When In2SSn (No. 122) (+1.5% equibiaxial strain in (001)) is calculated with DFT (PBEsol), the total energy per atom referenced to zero strain is 1.883 meV atom⁻¹ and the mean in-plane stress σ∥ (positive = tensile) is 0.668 GPa. When CdHfO6Sc2 (No. 187) is calculated with mBEEF, the average volume per atom is 13.5 A^3/atom. When C6H10Cl4N4Pd (P-1) is calculated with rVV10 (remark: doubtful), the directionally averaged hole effective mass (harmonic mean) is 5.170 mₑ. When Ba2MnO3 (No. 164) (at p = 4 GPa) is calculated with HSE03, the computed band-gap energy is 2.25 eV. When half-Heusler MnPtSn (No. 216) is calculated with DFT (r2SCAN), the stiffness matrix element C12 is 97.88 GPa, the stiffness matrix element C44 is 33.80 GPa, the largest single-site spin moment (m_max) is 4.077 Bohr magnetons, the Poisson's ratio (Hill) is 0.378, the longitudinal wave velocity of the polycrystalline aggregate is 3.905 km s⁻¹ and the isotropic aggregate VS is 1.728 km s⁻¹. In the lab, it shows an ordered moment of 3.52 μB (cubic half-Heusler, for Mn, 2 K, powder neutron diffraction). We ran BEEF-vdW on VSi (P213) and found that its E_form is -0.44 eV atom⁻¹. When PbHg3S2Se2 (Fmm2) is calculated with hybrid DFT (HSE06), the computed band-gap energy is 1.43 eV. We ran hybrid DFT (HSE06) on CuS (C2/m) and found that its DOS near EF (about ±0.2 eV) is 0.254 states/eV per atom and its mean carrier speed at the Fermi energy is 5.367 10⁵ m/s. We ran TM on Au4PtSr (No. 187) and found that its DOS near EF (about ±0.2 eV) is 0.264 states/eV per atom. When Ir2Pd3RuSi3 (No. 38) (constrained to the RuPd3Ni2Si3 lattice) is calculated with DFT (r2SCAN), the mean NN distance is 2.355 Å and the mean distance between the iridium site and the 12 closest atoms is 2.646 Å. When Mg2SnY3 (No. 164) is calculated with DFT (PBEsol), the DOS near EF (about ±0.2 eV) is 0.741 states/eV per atom, the GH is 28.42 GPa, the VRH-averaged elastic modulus E is 72.54 GPa, the stiffness matrix element C11 is 111.1 GPa, the stiffness matrix element C12 is 34.11 GPa and the stiffness matrix element C13 is 18.40 GPa. We ran WC on BaBrS (No. 12) and found that its average volume per atom is 32.5 A^3/atom. When La5InSe4 (I4/m) is calculated with DFT (PBEsol), the DOS near EF (about ±0.2 eV) is 0.485 states/eV per atom. We ran MVS on KNbO3 (Pm-3m) (at 12 GPa) (remark: doubtful) and found that its directionally averaged hole effective mass (harmonic mean) is 1.386 mₑ. When Ca2Sn4Sr (No. 71) is calculated with DFT (r2SCAN), the DOS near EF (about ±0.2 eV) is 0.397 states/eV per atom, the GH is 16.11 GPa, the VRH-averaged elastic modulus E is 42.33 GPa, the Poisson's ratio (Hill) is 0.313, the longitudinal wave velocity of the polycrystalline aggregate is 3.508 km s⁻¹ and the isotropic aggregate VS is 1.829 km s⁻¹. We ran PBEsol+DMFT on Cu2La2Se5 (No. 84) and found that its largest local d moment surviving at long times in the paramagnet is 0.011 Bohr magnetons, its maximum instantaneous local moment of a d shell is 0.301 Bohr magnetons and its quasiparticle mass enhancement is 1.001.